* InAl2GaAs2Sb2 (space group Pm): DFT (r2SCAN) cell volume per atom 27.3 Å³ per atom
* Ru4Zn2GaGe (space group #123): DFT (PBEsol) (remark: without LO-TO splitting) maximum zone-center phonon frequency (no LO-TO splitting) 268 cm^-1
* wurtzite zinc monoselenide, +0.5% uniaxial deformation along [11-20]: rMS-RPBEl cell volume per atom 23.5 Å³ per atom [experiment: unstrained ZnSe (P63mc): volume = 22.39 Å³/atom (diffraction)]
* Al5PBi2Sb2 (space group #160), ε_biax = +0.8% in the (0001) plane: DFT (PBEsol) (remark: without LO-TO splitting) maximum zone-center phonon frequency (no LO-TO splitting) 406 cm^-1
* AcInTe2 (space group #11): DFT (PBEsol) cell volume per atom 32.5 Å³ per atom
* Rb2InLuS4 (space group #10), keeping the Rb2InScS4 lattice: DFT (r2SCAN) total (electronic + ionic) dielectric constant 11.6
* ZrPtS3Te (space group P3m1), -1% biaxial strain in the (0001) plane: r2SCAN+D3(BJ) cell parameter a 3.682 Å, c 11.55 Å, ρ_calc 6.248 g cm⁻³, average nearest-neighbour interatomic distance 2.534 Å, shortest Pt–neighbor distance in the first coordination shell 2.457 Å, maximum distance from Pt to its first-shell neighbors 2.598 Å
* MgHfO3 (magnesium hafnate) (space group #63): hybrid DFT (HSE06) cell volume per atom 11.1 Å³ per atom
* In4HfO8 (space group C2/m): MACE-MPA-0 (machine-learned potential) lowest ω_opt(Γ) (< 0 if imaginary) 58.80 cm^-1
* RuRhAl (space group Cmcm): hybrid DFT (HSE06) (remark: without LO-TO splitting) maximum zone-center phonon frequency (no LO-TO splitting) 358 cm^-1
* Ba4ZnCd (space group #10): hybrid DFT (HSE06) calculated band gap 0.00 eV
* In3GaAs4 (space group #115): vdW-DF2 E_f -0.23 eV per atom
* In2Ge2ScGaTe6 (space group #5): DFT (r2SCAN) density of electronic states g(E) within roughly 0.4 eV on either side of the Fermi level 0.291 states/eV per atom, frequency of the highest optical mode at Γ in the computed cell 194.8 cm^-1
* CsCuTe (space group #194): BEEF-vdW calculated minimum direct energy gap 0.552 eV
* GaAl6N4As3 (space group R3m): SCAN+rVV10 density of electronic states g(E) within roughly 0.4 eV on either side of the Fermi level 0.109 states/eV per atom
* TiNBr (space group R-3m): r2SCAN+D3(BJ) cell volume per atom 16.1 Å³ per atom [experiment: TiNBr (Pmmn): volume = 18.26 Å³/atom (diffraction)]
* NaBrF2 (space group #194), at 4 GPa: DD-RSH-CAM calculated band gap 5.50 eV
* MnFeB2 (space group #38): DFT (r2SCAN) lowest ω_opt(Γ) (< 0 if imaginary) 234.9 cm^-1
* SrMg2SbBi (space group #156): MS-B86bl hole effective mass mh* harmonically averaged over directions 0.178 m_0
* Ag2CdGeS4 (space group #121), -2% uniaxial deformation along [100]: PBEsol+D3(BJ) calculated minimum direct energy gap 0.534 eV [experiment: unstrained Ag2CdGeS4 (Pna21): band gap = 2.32 eV (UV/vis/NIR diffuse reflectance)]
* OsO4 (space group I-42m), at 8 GPa: HSE06+D3 lowest ω_opt(Γ) (< 0 if imaginary) 173.5 cm^-1
* Ca2AuIn (space group #123): OFR2 E_f -0.63 eV per atom
* TaMo2CN2 (space group #8): PET-OMat-S (machine-learned potential) bulk modulus B 347 GPa
* CsRb2NbSe3Te (space group #8): DFT (PBEsol) bulk modulus B 13 GPa